Crystal	Symmetry	System	Theory	Calculated energy gap [eV]	lab value
Sn$_{3}$S$_{2}$Se$_{4}$	Cm	sheet, 1 ML	HSE06@PBE	1.5	-
GaTaC$_{2}$ (11-20)	R3m	3.4 Å thick layer	PBE0@PBE	2.3	-
chromium orthoniobate	I4$_{1}$md	-	HSE03	3.0	CrNbO4 (alloy, P42/mnm): band gap = 2.39 eV (UV-vis diffuse reflectance)
RbCuTe (100)	P4/nmm	4.7 Å thick layer	DFT-PBEsol	0.5	-